C20H16N2O8 (P-1): theory against experiment

Volume. Calculations give 9.37 Å³/atom with r2SCAN+rVV10. In the lab it is 10.12 Å³/atom (295 K, diffraction).